Simulation summary

molybdenum(VI) oxide (MoO₃) [R3] (temperature: 900, carriers: electrons, doping: 19) was studied in r2SCAN, where its POP share of the total electron scattering rate at 900 K (pure crystal) equals 86 %, its intrinsic electron–polar-phonon scattering rate at 900 K equals 443.2 per ps, its σ (AMSET, n_e = 10¹⁹ cm⁻³, T = 900 K) equals 2 S/cm, its conduction-band deformation potential equals 1.1 eV, its AMSET input high-frequency relative permittivity equals 5.2 and its low-frequency dielectric constant used as input to AMSET equals 14.9.

Within r2SCAN, InGaO₃ [R3c] is found to have a bulk modulus of 186 GPa.

Within r2SCAN, Ge₂₄Se₅ [Imm2] (temperature: 300) is found to have a four-phonon contribution to the total scattering rate of heat-carrying phonons at room temperature (BTE, r2SCAN) of 17.4 % and a κ-weighted median phonon MFP (r2SCAN, BTE, 300 K) of 20.9 nm.

Within r2SCAN with the gap of HSE06, with independent particles, ScSbS3 [Pna21] (gap: HSE06, wavelength: 1310, height: 262) is found to have a highest principal refractive index n_max (1310 nm) of 3.10.

Within r2SCAN, the (321) facet of Mg₄Pd₃Cu [Im3̄m] is found to have a surface energy per unit area of 1.3 J m⁻².

VB₄ [Pnnm] was studied in r2SCAN, where its computed band gap equals 0.0 eV.

Zr₄BN₃ [Pm3̄m] was studied in r2SCAN, where its crystal density equals 6.87 g cm⁻³, its formation energy ΔE_cp relative to the most competing phases equals 21 meV atom⁻¹, its atomisation energy per atom equals 7.08 eV per atom and its electronic density of states at the Fermi level N(E_F) equals 0.30 per eV per atom.

Within r2SCAN, Zr₂CN [P4/mmm] is found to have a magnetization M of 0.0 μB per atom.

Within r2SCAN, Na5(CN2)2(N3) [I4/mmm] is found to have a cell volume per atom of 13 Å³ per atom.

Within r2SCAN, Ba₃AgBi₄O₁₂ [I4/mmm] is found to have a magnetization M of 0.0 μB per atom.

SrP [P6̄2m] was studied in r2SCAN, where its computed band gap equals 0.8 eV.

Within PBEsol, LiCaZn3Al4 [P4/mmm] is found to have a formation energy of -0.2 eV per atom.

YB₂C₂ [P4/mbm] was studied in anisotropic Eliashberg theory in r2SCAN, where its anisotropic Eliashberg T_c (r2SCAN) equals 2.9 K. In experiments on it, the superconducting temperature is 1 K (by heat capacity, on a textured polycrystal).

Within r2SCAN+U, Cu₂MnSnO₄ [P2/m] is found to have a bulk modulus of 135 GPa.

platinum disulfide (PtS₂) [P3̄m1] (bands: hse06, direction: fastest, kelvin: 300, field: 100, length: 50) was studied in ensemble Monte Carlo (on r2SCAN's valleys corrected by HSE06) (remark: with couplings borrowed from higher states), where its electron v_d,max equals 0.60 10⁷ cm/s, its E-field to attain 90% of max. electron velocity equals 67 kV/cm, its electron velocity roll-off from the peak field E_p to 2E_p equals 4 %, its electron v_d (100 kV/cm) equals 0.59 10⁷ cm/s, its electron ⟨E⟩ at 100 kV/cm equals 0.095 eV and its average electron transit velocity for the first 50 nm traveled in a 100 kV/cm field equals 0.61 10⁷ cm/s.

PdAlO₂ [R3̄m] was studied in r2SCAN, for the best-conducting or the mean polarisation (remark: above a zero of ε1 at 2.38 eV that is too damped to count), where its energy of the lowest-lying plasmon mode for the most conducting or the mean polarization equals 3.23 eV.

Within r2SCAN+U, Hg3MoO6 [Ia-3] is found to have a bulk modulus of 34 GPa.

MgMo₂(OH)Te₄Cl [P3m1] was studied in HSE06+D3, where its computed band gap equals 0.8 eV.

Ba4Tc6O19 [I23] was studied in r2SCAN (remark: the magnetic order is undecided), where its maximum on-site magnetic moment equals 0.66 μB, its μ_0M equals 0.00 T and its energy advantage of parallel spin alignment over the best alternative arrangement equals -24 meV per magnetic atom.

Within r2SCAN+U, CrHfSbO₆ [P3̄1c] (temperature: 300) is found to have a four-phonon contribution to the total scattering rate of heat-carrying phonons at room temperature (BTE, r2SCAN+U) of 2.8 % and a thermal-conductivity-weighted median phonon mean free path Λ_50 at room temperature (Boltzmann transport, r2SCAN with Hubbard U) of 135.4 nm.

B₂BiAs [P4̄m2] was studied in r2SCAN+rVV10, where its magnetization M equals 0.0 μB per atom.

bismuth telluride (Bi₂Te₃) [Fddd] (temperature: 600, bands: hse06, doping: 19) was studied in Boltzmann transport with scattering in proportion to the density of states (r2SCAN's bands fitted to HSE06's, with spin-orbit coupling), where its S (n_e = 10¹⁹ cm⁻³, T = 600 K, τ⁻¹ ∝ DOS) equals -214 μV K⁻¹ and its p-type Seebeck coefficient S (10¹⁹ cm⁻³, 600 K, DOS-proportional scattering) equals -258 μV K⁻¹.

Within HSE06, RbMoF4 [P21/c] is found to have a computed band gap of 4.1 eV.

delafossite YCuO2 [R-3m] (temperature: 300) was studied in HSE06, where its HSE06 lattice thermal conductivity κ_lat in the c direction at room temperature from the phonon Boltzmann equation equals 36.98 W/m-K.